* NbSm<sub>6</sub>Na<sub>9</sub>O<sub>16</sub> (P2/m): DFT-HSE06 (remark: 4f levels left out) calculated direct band gap 5.33 eV
* NaC<sub>2</sub>O<sub>2</sub> (Immm): DFT-HSE06 calculated energy band gap 3.63 eV
* Ti2NbB6 (P6/mmm), no spin: DFT-r2SCAN B<sub>0</sub> 272 GPa
* body-centered tetragonal Pa: DFT-r2SCAN volume 24.5 Å³/atom [measured: volume = 24.94 Å³/atom (diffraction)]
* CrPd<sub>3</sub>S<sub>4</sub> (P4<sub>2</sub>/m): DFT-r2SCAN maximum local magnetic moment 3.26 μ_B, saturation magnetisation μ_0M_s 0.00 T, lowest energy among non-FM spin configurations, referenced to FM -118 meV per magnetic atom
* YbNa<sub>3</sub>F<sub>6</sub> (R-3): DFT-r2SCAN volume 14.8 Å³/atom
* FeBiSr<sub>2</sub>O<sub>6</sub> (P2<sub>1</sub>/c): r2SCAN+U maximum local magnetic moment 3.95 μ_B, saturation magnetisation μ_0M_s 0.00 T, lowest energy among non-FM spin configurations, referenced to FM -80 meV per magnetic atom
* Pd<sub>2</sub>BiAgO<sub>6</sub> (Cmmm): r2SCAN+rVV10 formation energy -0.64 eV atom⁻¹